First-principles data

Calculations on Bi2O3 (space group P21) with a learned potential, harmonic, on a structure that the potential relaxed and DFT didn't yield a frequency of the softest zone-centre optic mode with a machine-learning interatomic potential (negative when imaginary) of 26 cm-1, a MLIP highest zone-center phonon frequency without the non-analytical correction of 583 cm-1, a lowest phonon frequency at cell-doubling wavevectors from a machine-learning potential (negative if imaginary) of -36 cm-1, a frequency of the most unstable phonon mode with a machine-learned interatomic potential (negative, or 0 if all modes are stable) of -36 cm-1 and a maximum phonon frequency (machine-learning potential) of 650 cm-1.
With a learned potential, harmonic, on a structure that the potential relaxed and DFT didn't, we obtain for scheelite ScVO$_{4}$ a frequency of the softest zone-centre optic mode with a machine-learning interatomic potential (negative when imaginary) of 182 cm-1, a MLIP highest zone-center phonon frequency without the non-analytical correction of 840 cm-1, a lowest phonon frequency at cell-doubling wavevectors from a machine-learning potential (negative if imaginary) of 88 cm-1, a frequency of the most unstable phonon mode with a machine-learned interatomic potential (negative, or 0 if all modes are stable) of 0 cm-1, a maximum phonon frequency (machine-learning potential) of 942 cm-1 and an average phonon frequency from a machine-learning interatomic potential of 408 cm-1. Measurements on it find a highest zone-centre phonon of 826.1 cm⁻¹ (powder, Raman).
With PET-MAD, harmonic, on a structure that the potential relaxed and DFT didn't, we obtain for TaB$_{6}$ (space group P$\bar{3}$m1) a frequency of the softest zone-centre optic mode with a machine-learning interatomic potential (negative when imaginary) of -223 cm-1, a MLIP highest zone-center phonon frequency without the non-analytical correction of 1041 cm-1, a lowest phonon frequency at cell-doubling wavevectors from a machine-learning potential (negative if imaginary) of -239 cm-1, a frequency of the most unstable phonon mode with a machine-learned interatomic potential (negative, or 0 if all modes are stable) of -239 cm-1 and a maximum phonon frequency (machine-learning potential) of 1041 cm-1.
Calculations on Ca$_{2}$MgO$_{3}$ (space group Pmn2$_{1}$) with PET-MAD, harmonic, on a structure that the potential relaxed and DFT didn't yield a frequency of the softest zone-centre optic mode with a machine-learning interatomic potential (negative when imaginary) of 24 cm-1, a MLIP highest zone-center phonon frequency without the non-analytical correction of 708 cm-1, a lowest phonon frequency at cell-doubling wavevectors from a machine-learning potential (negative if imaginary) of 11 cm-1, a frequency of the most unstable phonon mode with a machine-learned interatomic potential (negative, or 0 if all modes are stable) of 0 cm-1, a maximum phonon frequency (machine-learning potential) of 708 cm-1 and an average phonon frequency from a machine-learning interatomic potential of 323 cm-1.